| Formula | Space group | Case | Theory | Remark | Result | experimental value |
|---|---|---|---|---|---|---|
| ReMoS2Se2 | P3m1 | - | DFT (LDA) | - | density of states within about 0.2 eV of the Fermi level 0.446 states/eV per atom | - |
| Al2LuYO6 | P-3m1 | - | MACE-MPA-0+D3(BJ) (machine-learned potential) | without LO-TO splitting | highest zone-center phonon frequency 839 cm-1 | - |
| CoCl2 (cobaltous chloride) | - | free-standing 2D crystal, uniaxial ε = +0.75% along the shortest lattice translation | HSE03 | - | net magnetic moment 1.00 μB/atom | - |
| MnAg4SeO6 | C2/c | - | PBE+U | - | volume 13.5 Å³/atom | - |
| Ti2ZrBa3O9 | Cmm2 | - | SevenNet-0 (machine-learned potential) | - | formation energy -3.18 eV/atom | - |
| Nb2S3Se | P-6m2 | - | r2SCAN+rVV10 | doubtful | density of states within about 0.4 eV of the Fermi level 0.673 states/eV per atom | - |
| Sn3GeO8 | C2/m | +3% biaxial strain parallel to (010) | PET-OMat-S (machine-learned potential) | - | volume 12.4 Å³/atom | - |
| Al2GaSc2N5 | Imm2 | - | SevenNet-0 (machine-learned potential) | - | formation energy -1.30 eV/atom | - |
| CdI2-type hafnium(IV) selenide | - | at 2 GPa | r2SCAN+D3(BJ) | - | calculated band gap 0.52 eV | HfSe2 (1T octahedral layered, P-3m1) at ambient pressure: band gap 1.13 eV |
| WZrSi2 | P-6m2 | - | DFT (PBE) | - | formation energy -0.21 eV/atom | - |
| Al4CuRh | I422 | uniaxial [110] strain of +2% | DFT (PBE) | - | mean transverse strain -0.613 % | - |
| TiNbO4 | I-4m2 | - | SevenNet-0 (machine-learned potential) | - | volume 12.7 Å³/atom | - |
| Sn3S4Se2 | P-3m1 | ordered P-3m1 structure with 33% unlike-atom pairs | PBE+D3(BJ) | - | calculated band gap 0.80 eV | - |
| FePS3 (iron thiophosphate) | C2/m | +2.25% biaxial strain parallel to (001) | rVV10 | - | largest spin moment on one atom 3.363 μB; energy relative to the unstrained cell 8.556 meV/atom; mean in-plane stress, positive in tension 2.988 GPa | unstrained FePS3 (monoclinic layered, C2/m): ordered moment 4.52 μB (single crystal, for Fe, 2 K, single-crystal neutron diffraction) |
| CSi4 | C2/m | - | DFT (PBEsol) | - | density 2.641 g/cm³; mean distance to the nearest neighbour 2.025 Å; lattice constant a 11.56 Å; lattice constant b 3.495 Å; lattice constant c 8.805 Å; β of the conventional cell 118.5 ° | - |
| rhombohedral AlBiO3 | - | -2% biaxial strain parallel to (0001) | DFT (PBE) | - | volume 11.1 Å³/atom | - |
| W2CuLi2O8 | P-1 | - | DFT (PBE) | - | largest spin moment on one atom 0.598 μB | ordered moment 0.65 μB (for Cu, 1.5 K, neutron powder diffraction) |
| lead-tin yellow type I (Pb2SnO4) | P4_2/mbc | +2.4% biaxial strain parallel to (100) | CHGNet 0.3.0 (machine-learned potential) | - | energy relative to the unstrained cell 1.723 meV/atom; mean in-plane stress, positive in tension 0.927 GPa | - |
| Zr4CrN5 | I4/m | - | LAK | doubtful: it includes the strain energy of another functional's geometry | formation energy -1.57 eV/atom | - |
| MnCu3O3 | P4_2/mnm | - | PBE+U | - | formation energy -0.93 eV/atom | - |
| Ti3SiS8 | C2/m | - | SevenNet-0 (machine-learned potential) | - | shear modulus (Hill average) 38.15 GPa; Young's modulus (Hill average) 93.38 GPa | - |
| SnTeO5 | Amm2 | keeping the SnWO5 lattice | DFT (PBEsol) | doubtful | density of states within about 0.4 eV of the Fermi level 0.130 states/eV per atom | - |
| CdSbGaS4 | I-4 | - | DFT (PBE) | doubtful: it includes the strain energy of another functional's geometry | formation energy -0.42 eV/atom | - |
| C (carbon) | R-3m | -1.2% biaxial strain parallel to (0001) | rev-vdW-DF2 | - | lattice constant a 2.436 Å; lattice constant c 20.48 Å; density 2.274 g/cm³; mean distance to the nearest neighbour 1.406 Å; shortest distance from C to its first shell of neighbours 1.406 Å; longest distance from C to its first shell of neighbours 1.406 Å | unstrained C (hexagonal, P63/mmc): density 2.25 g/cm³ (293 K) |